First-principles data

We ran r2SCAN+rVV10 on KMnZrSe3 in Cmcm and found that its density of states at the Fermi energy is 0.28 per eV per atom.

When tetragonal MnCu$_5$Au$_2$ in I4/mmm is calculated with r²SCAN, the largest sphere-integrated spin magnetic moment is 3.91 μ_B.

We ran r²SCAN on tetragonal BaSr$_2$Ti$_2$O$_7$ in I4/mmm and found that its rate of change of the band gap with pressure is 14.7 meV/GPa, its calculated bandgap volume deformation potential α$_V$ is -2.21 eV, its calculated hydrostatic deformation potential of the lowest direct gap (dE/d ln V) is -1.61 eV and its inverse volume compressibility is 150 GPa.

When rhombohedral Hg$_2$Pt$_3$O$_8$ in R$\bar{3}$m is calculated with r²SCAN, the DOS effective mass m$_d$* of the conduction band is 0.40 m_0, the effective density of states for electrons at T = 300 K is 6.4e+18 cm^-3, the splitting between the lowest and second-lowest conduction bands is 1.08 eV, the effective mass of holes is 3.1 m_0, the hole DOS effective mass is 4.6 m_0 and the N$_V$ (300 K) is 2.5e+20 cm^-3.

We ran r²SCAN on monoclinic LaAuZn$_{11}$ in C2/m and found that its lightness in the CIE L*a*b* color space is 87, its CIELAB a* is -2, its b* (CIELAB color) is 0.00 and its CIE 1976 a,b chroma is 2.

When tetragonal AgZn$_2$AlS$_4$ in I$\bar{4}$2m is calculated with r²SCAN, the V$_{zz}$(Al) is -0.81 ×10²¹ V/m², the aluminum electric field gradient (EFG) asymmetry parameter is 0.00, the Al quadrupolar coupling constant C$_Q$ (absolute value) is 2.88 MHz, the highest-frequency Al NQR line is 0.865 MHz, the V$_{zz}$(S) is -4.40 ×10²¹ V/m² and the sulfur electric field gradient (EFG) asymmetry parameter is 0.09.

When trigonal RbPaV$_2$O$_8$ in P$\bar{3}$m1 is calculated with r²SCAN, the energy spacing of the two uppermost valence bands is 0.00 eV.

We ran r²SCAN on tetragonal CaLa$_2$Rh$_4$Sn$_3$ in P$\bar{4}$m2 and found that its average imaginary part of the interband relative permittivity (800–2500 nm) is 29.

We ran r²SCAN on tetragonal GaSnGe$_2$ in I$\bar{4}$2d and found that its volume-normalised absorption cross-section of a small spherical particle in water over 400–700 nm is 12 μm²/μm³ and its volume-normalised absorption cross-section of a small spherical particle in water over 700–1350 nm is 14 μm²/μm³.

When TiAsSe in Immm is calculated with r²SCAN, the As quadrupolar coupling constant C$_Q$ (absolute value) is 138 MHz, the highest-frequency As NQR line is 70.2 MHz, the V$_{zz}$(Se) is -1.45 ×10²¹ V/m² and the selenium electric field gradient (EFG) asymmetry parameter is 0.92.

When triclinic PtSe$_2$Br$_6$ in P$\bar{1}$ is calculated with r2SCAN+rVV10, the volume is 30.1 Å^3/atom.

When BaPb2O2S in P21/m is calculated with r2SCAN with spin–orbit coupling, the spin splitting of the valence band is 0.00 meV, the valence-band spin-splitting coefficient α is 0.00 eV Å, the SOC-induced conduction-band spin splitting is 0.00 meV and the CB spin-splitting coefficient α is 0.00 eV Å.

We ran r2SCAN+U on orthorhombic KCuZrF$_7$ in Cmcm and found that its volume is 13.3 Å^3/atom. In experiments on it, the volume is 13.39 Å³/atom (diffraction).

When monoclinic KCrSnTe$_3$ in P2$_1$/m is calculated with r2SCAN+rVV10, the K 3p PDOS per atom integrated over occupied states is 6.0, the VBM-referenced center of mass of the occupied K 3p partial DOS is -14.70 eV, the Cr 3d PDOS per atom integrated over occupied states is 4.8, the VBM-referenced center of mass of the occupied Cr 3d partial DOS is -2.30 eV, the Sn 5s PDOS per atom integrated over occupied states is 1.7 and the VBM-referenced center of mass of the occupied Sn 5s partial DOS is -6.53 eV.

When monoclinic Sr$_6$Bi$_2$AsS in P2$_1$/c is calculated with r2SCAN+rVV10, the As 4p PDOS per atom integrated over occupied states is 5.0, the DOS-weighted average of E − E$_F$ over occupied As 4p states is -2.26 eV, the S 3p PDOS per atom integrated over occupied states is 5.4 and the DOS-weighted average of E − E$_F$ over occupied S 3p states is -4.34 eV.

When Cr2TaTe6 in C2/m is calculated with r2SCAN+rVV10, the elastic stiffness C44 is 26.9 GPa, the elastic stiffness C55 is 8.7 GPa, the elastic stiffness C66 is 8.7 GPa, the elastic stiffness C15 is -0.3 GPa, the elastic stiffness C25 is -0.4 GPa and the elastic stiffness C35 is 6.7 GPa.

When tetragonal Sr$_2$ZnPtO$_6$ in I4/m is calculated with r²SCAN, the density of states at the Fermi energy is 0.39 per eV per atom.

We ran r2SCAN+U on CrTaO4 in C2/m and found that its average atomic basin volume of chromium from Bader analysis is 7.8 Å3, its average atomic basin volume of tantalum from Bader analysis is 9.6 Å3 and its average atomic basin volume of oxygen from Bader analysis is 14.0 Å3.

We ran r²SCAN on orthorhombic Hf$_2$Ga$_3$ in Fdd2 (remark: metallic, and in good metals electrons carry most of the heat) and found that its Pugh's ratio B/G is 1.76, its v$_l$ is 4.58 km s⁻¹, its transverse wave speed c$_T$ is 2.60 km s⁻¹, its mean sound velocity v$_m$ is 2.89 km s⁻¹, its T$_D$ is 333 K and its lower limit of lattice thermal conductivity is 0.81 W/(m K).

When trigonal Ti$_9$In$_3$C$_2$ in P$\bar{3}$m1 is calculated with r²SCAN, the net magnetization is 0.46 μB/atom.

When cubic BaPtSn in P2$_1$3 is calculated with HSE, the calculated bandgap is 0.00 eV.

We ran r²SCAN on hexagonal Ce$_3$MnGaS$_7$ in P6$_3$ and found that its largest sphere-integrated spin magnetic moment is 4.21 μ_B, its mean spin-splitting energy over the uppermost 1 eV of the occupied bands is 0.008 eV, its average spin splitting in the lowest 1 eV of unoccupied states is 0.004 eV and its E(best non-AM order) − E(best AM order) is 0.7 meV per magnetic atom.

We ran r²SCAN on hexagonal LaRhS in P$\bar{6}$m2 and found that its wavelength at the reflectance minimum is 400 nm and its reflectivity at the dip wavelength is 36 %.

When orthorhombic NiCu$_5$Zn$_6$ in Immm is calculated with r²SCAN, the interband imaginary permittivity ε″ at 0.5 eV is 60, the interband imaginary permittivity ε″ at 0.75 eV is 17, the interband imaginary permittivity ε″ at 1 eV is 8.7, the interband imaginary permittivity ε″ at 1.25 eV is 6.3, the interband imaginary permittivity ε″ at 1.5 eV is 5.5 and the interband imaginary permittivity ε″ at 2 eV is 6.2.

When monoclinic KWF$_5$ in C2/c is calculated with HSE, the highest W on-site moment magnitude within atom-centered spheres is 0.89 μ_B.

When TlSnIF2 in P21/m is calculated with r2SCAN+rVV10, the I quadrupolar coupling constant C$_Q$ (absolute value) is 164 MHz and the highest-frequency I NQR line is 46.9 MHz.

We ran r²SCAN on orthorhombic YPt$_2$Zn$_5$ in Immm and found that its ħω_p (intraband, unscreened) is 5.27 eV, its unscreened plasma energy (minimum over polarisation directions) is 4.60 eV, its lowest plasmon energy is 11.68 eV, its −Re(ε)/Im(ε) at a wavelength of 633 nm is 0.99, its solar absorptance at zero transmittance is 28 % and its visible light transmittance of a 10 nm film is 29 %.

When monoclinic Ga$_2$AlCrSe$_6$ in C2/c is calculated with r²SCAN, the first-neighbor distance r(Ga–Se) is 2.38 angstrom, the first-neighbor distance r(Al–Se) is 2.52 angstrom and the first-neighbor distance r(Cr–Se) is 2.53 angstrom.

When orthorhombic MoCr$_3$B$_4$ in Imm2 is calculated with r²SCAN, the NN B–B separation is 1.80 angstrom, the first-neighbor distance r(Cr–B) is 2.18 angstrom and the first-neighbor distance r(Mo–B) is 2.25 angstrom.

We ran r²SCAN on trigonal LaMgIr$_2$Ge$_2$ in P$\bar{3}$m1 and found that its lightness in the CIE L*a*b* color space is 76, its CIELAB a* is 2, its b* (CIELAB color) is 3 and its CIE 1976 a,b chroma is 4.

When rhombohedral Y$_3$Zn$_2$Al$_7$ in R$\bar{3}$m is calculated with r²SCAN, the partial DOS of Y 4d states at E$_F$ per eV and Y atom is 0.53, the partial DOS of Zn 3d states at E$_F$ per eV and Zn atom is 0.009 and the partial DOS of Al 3p states at E$_F$ per eV and Al atom is 0.12.

When hexagonal Ta$_5$Al$_4$ in P6$_3$/mcm is calculated with r²SCAN, the formation energy from the elements is -0.24 eV per atom.